DFT results

Q: What does PET-MAD-S 1.6+D3(BJ) (machine-learned potential) give for SrSc2S4 in #97?
A: The volume is 25.3 Å³/atom.
In experiments on SrSc2S4 (Pnma), the volume is 21.44 Å³/atom (diffraction).

Q: What does HSE06 give for HfSn2S2Se4 in #156?
A: The mean electron effective mass is 0.41 m_e.

Task: estimate the HSE06 result for Cs4TlBr5 in I4 (-0.5% biaxial strain in the (001) plane).
Answer: calculated band gap 4.83 eV

Task: estimate the r²SCAN result for YZn2Ga in #38.
Answer: electron-phonon coupling constant λ 0.344 and electrons' mean free path at 300 K 8.053 nm

Q: What does HSE06 give for Na2BaSrAs2 in #115?
A: The calculated band gap is 1.48 eV.

Q: What does HSE12s give for SrNi2As2 in I4/mmm?
A: The volume is 17.3 Å³/atom.

Task: estimate the PBEsol result for Ba3MgN in #221.
Answer: bulk modulus 28 GPa

Q: What does PET-MAD-S 1.6 (machine-learned potential) give for Na2CdF6 in #225?
A: The formation energy is -1.93 eV/atom.

Task: estimate the HSE06 result for BaSrFe2Rh2P4 in C222.
Answer: volume 18.0 Å³/atom

Task: estimate the MACE-MPA-0 (machine-learned potential) result for cubic trivanadium silicide (remark: without LO-TO splitting).
Answer: highest zone-center phonon frequency 306 cm-1

Q: What does PBEsol+D3(BJ) give for magnesium peroxide in #205 (-1.5% (001) biaxial strain)?
A: The lowest optical phonon at the zone centre (negative if imaginary) is 212.1 cm⁻¹, the mean electronic relative permittivity is 3.057 and the long-wavelength refractive index (mean over directions) is 1.748.

Task: estimate the PBEsol result for CdZn3O4 in #166 (remark: doubtful: the gap is so narrow that the bands may be inverted).
Answer: mean electron effective mass 0.15 m_e